DFT results

At the DFT-PBE level, tetragonal La2ReO5 in P4/n, No. 85 shows an electron effective mass of 1.09 m₀.
According to PBE+D3, CdHgTe2 in P3m1 (-1.2% uniaxial strain along [1-100]) has a calculated E_g of 0.00 eV.
At the DFT (LDA) level, GaAl2As3 in I-4m2 shows a calculated minimum direct band gap of 1.100 eV.
At the SevenNet-0 (machine-learned potential) level, cubic AgCuCoSn in F-43m, No. 216 (at 7.5 GPa) shows an average volume per atom of 14.7 A^3/atom.
According to PBE+D3(BJ), trigonal ordered GaTe0.5Se0.5 in P3m1, No. 156 (+0.8% uniaxial strain along [11-20]) has a calculated minimum direct band gap of 0.157 eV. Measurements on GaTe0.5Se0.5 (alloy, monoclinic, C2/m) find a band gap of 1.8 eV (nanostructure, photoluminescence).
At the DFT-r2SCAN level, trigonal LaAgOSe in P3m1, No. 156 shows a formation energy of -1.87 eV atom⁻¹.
According to DFT-PBE, rhombohedral Ti4VCN4 in R3m, No. 160 (+0.5% uniaxial strain along [0001]) has a density of electronic states g(E) within roughly 0.2 eV on either side of the Fermi level of 0.472 states/eV per atom, a strain energy of 0.281 meV/atom and a uniaxial stress (tension positive) of 2.115 GPa.
According to LAK, Ta2O5 in Pmmn has an electron effective mass of 0.54 m₀.
At the DFT-r2SCAN level, orthorhombic ZrSi2O6 in C222, No. 21 (at 1.5 GPa) shows an average volume per atom of 16.8 A^3/atom.
According to HSEsol, a two-dimensional structure of ordered SnS1.25Se0.75 (remark: doubtful) has an E_vac − E_CBM of 4.93 eV.
At the DFT-PBEsol level, orthorhombic PbHgSSe in Pmm2, No. 25 (remark: doubtful: the gap is so narrow that the bands may be inverted) shows a hole conductivity effective mass (directional harmonic mean) of 0.862 m₀.
At the DFT-r2SCAN level, HfZrNb2Si4 in Pmm2 shows a density of electronic states g(E) within roughly 0.2 eV on either side of the Fermi level of 0.399 states/eV per atom.
At the DFT-r2SCAN level, MgLa6Si in P4/mmm shows a formation energy of -0.17 eV atom⁻¹.
According to PBE+D3(BJ), zinc blende aluminium phosphide has a Voigt–Reuss–Hill shear modulus of 47.32 GPa, a Young's modulus (Voigt–Reuss–Hill average) of 120.5 GPa, a stiffness matrix element C11 of 130.8 GPa, a stiffness matrix element C12 of 67.80 GPa and a stiffness matrix element C44 of 62.20 GPa.
At the PET-MAD-S 1.6 (machine-learned potential) level, GaAl3N4 in Pm (-1% uniaxial strain along [100]) shows an average volume per atom of 10.6 A^3/atom.
According to DFT-PBE, tetragonal TiWO5 in I4mm, No. 107 has a calculated E_g of 0.74 eV.
According to PBE+D3(BJ), Sb2SSeTe in R3m (remark: without LO-TO splitting) has a top zone-centre optical mode of 230 cm-1.
At the DFT-PBEsol level, ZnSnBi2 in R3m (+1.5% shear strain between [11-20] and [0001]) shows an average nearest-neighbor distance of 2.772 Å, a smallest first-neighbour distance of zinc of 2.676 Å and a longest center-to-vertex distance in the Zn coordination polyhedron of 2.830 Å.
At the DFT-PBE level, orthorhombic barium titanium oxide shows an average volume per atom of 13.5 A^3/atom. When it is measured, the volume is 12.87 Å³/atom (diffraction).
At the DFT-PBEsol level, orthorhombic CrCS in Pmn2_1, No. 31 (-1.5% uniaxial strain along [001], other dimensions held) shows a calculated E_g of 0.00 eV.
According to rev-vdW-DF2, monoclinic ordered GeS0.125Se0.5Te0.375 in Pm, No. 6 (+4.5% uniaxial strain along [010], other dimensions held) has a hole conductivity effective mass (directional harmonic mean) of 0.439 m₀, a strain energy of 11.76 meV/atom and a uniaxial stress (tension positive) of 3.303 GPa.
At the DFT (LDA) level, trigonal Ga2S2Se in P-3m1, No. 164 (remark: doubtful: it includes the strain energy of another functional's geometry) shows a formation energy of -0.42 eV atom⁻¹.
According to DFT (LDA), CsScMo2O8 in P-3m1 (+1% uniaxial strain along [1-100]) has a calculated E_g of 3.49 eV.
According to DFT-PBEsol, tetragonal BFN in I4/mmm, No. 139 has a magnetic moment per atom of 0.49 μB/atom.